We ran DFT-PBEsol on U2Ir2Tl (P4/mbm, No. 127) and found that its formation energy from the elements is -0.2 eV atom⁻¹. We ran rev-vdW-DF2 on ordered AuIn0.5Al1.5 (P-4m2, No. 115) and found that its electronic density of states near the Fermi level (within about 0.4 eV) is 0.287 states/eV per atom. When a neutral vacant Fe site in BaFeSi3 (I4mm, No. 107) (calculated in a cell of 25 atoms) is calculated with DFT (r2SCAN), the electronic density of states near the Fermi level (within about 0.4 eV) is 0.534 states/eV per atom. When the (100) surface of CdHg4Se2Te3 (I-4m2) (6.8 Å film) is calculated with hybrid DFT (HSE06), the ionization potential is 5.4 eV. When P substituting for Se in La3Se4 (I-43d) (6.25% P) is calculated with hybrid DFT (HSE06), the electronic density of states near the Fermi level (within about 0.4 eV) is 0.450 states/eV per atom. We ran DFT (r2SCAN) on the (11-20) surface plane of BaAu3Si (R3m, No. 160) (film thickness 16.9 Å) (remark: doubtful: the cells may differ in a second way, such as a distortion that only some of them made, so their differences needn't come from the stated change) and found that its geometric slab thickness excluding atomic radii is 16.18 Å and its shortest interatomic distance is 2.347 Å. When the (10-10) surface plane of Y6FeSn2 (P-62m, No. 189) (film thickness 20.9 Å) is calculated with hybrid DFT (HSE06), the electronic density of states near the Fermi level (within about 0.2 eV) is 0.388 states/eV per atom, the spin polarisation near the Fermi level is 23.78 % and the maximum atom-resolved spin moment is 3.044 μB. When the (010) surface of CdZn2Te3 (Imm2) (13.2 Å film) is calculated with vdW-DF2 (remark: doubtful: it includes the strain energy of another functional's geometry), the surface energy is 0.3 J/m2. When the (10-11) surface plane of BaCa2P2 (P-3m1, No. 164) (film thickness 14.5 Å) is calculated with optB88-vdW (remark: doubtful: it includes the strain energy of another functional's geometry), the surface energy is 0.6 J/m2. We ran rev-vdW-DF2 on the (110) surface of MgAg2Cu (Fm-3m) (4.4 Å film) (remark: doubtful) and found that its electronic density of states near the Fermi level (within about 0.2 eV) is 0.417 states/eV per atom. We ran DFT (r2SCAN) on a neutral Sn-on-Au antisite defect in SrAu4Sn (F-43m, No. 216) (24-atom supercell, elemental reference states) (remark: doubtful) and found that its E_f is 0.4 eV. We ran PET-OMat-S+D3(BJ) (machine-learned potential) on Sb2SSeTe (Pm, No. 6) and found that its B0 is 30 GPa. We ran PBEsol+DMFT on SrFeCoSi2 (I-4m2) and found that its largest long-lived d-shell local moment in the paramagnetic state is 0.294 μB, its max. instantaneous d moment is 1.702 μB and its quasiparticle mass enhancement is 1.323. When a substitutional Pb impurity at the Bi site in TlCu2BiCl6 (R-3, No. 148) (sublattice concentration 1/4) is calculated with MACE-MPA-0 (machine-learned potential) (remark: doubtful: it relaxed to a cell whose proportions differ from the given one's by over 8%), the substitution energy is -0.4 eV. We ran PET-OMat-S (machine-learned potential) on Cr substituting for Mo in Ti3Mo2Ni (P4/mmm) (1 in 8) and found that its substitution energy is 0.3 eV. We ran DFT (r2SCAN) on Sc4Pd5Ag (P4/mmm) and found that its formation energy from the elements is -0.8 eV atom⁻¹. When the (010) surface plane of LaCoC (P21/c, No. 14) (film thickness 6.2 Å) is calculated with PET-OMat-S (machine-learned potential), the surface energy is 1.2 J/m2. We ran DFT-PBEsol on the (010) surface plane of Bi3InS6 (P21/m, No. 11) (film thickness 4.0 Å) and found that its surface energy is 0.3 J/m2. In the lab, In0.5Ga0.5N (alloy, wurtzite, P63mc) shows a band gap of 1.75 eV (film, 295 K, optical absorption). We ran hybrid DFT (HSE06) on a neutral vacant N site (site 4 of 5) in ordered In0.5Ga0.5N (Amm2, No. 38) (calculated in a cell of 32 atoms) and found that its calculated widest gap in the density of states around EF is 1.918 eV and its calculated energy separation between the highest filled and lowest empty states is 0.000 eV. When a (001) film of InVO4 (about 7 Å thick) is calculated with PBEsol+DMFT, the largest long-lived d-shell local moment in the paramagnetic state is 0.000 μB and the max. instantaneous d moment is 1.471 μB. When the (110) surface of Ba3Mg4La (P4/mmm) (14.6 Å film) is calculated with DFT (r2SCAN), the electronic density of states near the Fermi level (within about 0.2 eV) is 1.068 states/eV per atom. We ran hybrid DFT (HSE06) on a substitutional Pd impurity at the Y site (15-fold site) in Mn5Si3-type Y5Si3 (sublattice concentration 1/20) and found that its electronic density of states near the Fermi level (within about 0.4 eV) is 0.466 states/eV per atom. We ran DFT (r2SCAN) on Zr3Sc5Fe2Co6 (C2, No. 5) and found that its mean bond length at the Sc site for 8-fold coordination is 2.737 Å and its mean bond length at the Zr site for 8-fold coordination is 2.725 Å. We ran WC on a neutral Al-on-Y antisite defect in YSc2Al (P4/mmm, No. 123) (calculated in a cell of 32 atoms) and found that its electronic density of states near the Fermi level (within about 0.4 eV) is 1.231 states/eV per atom.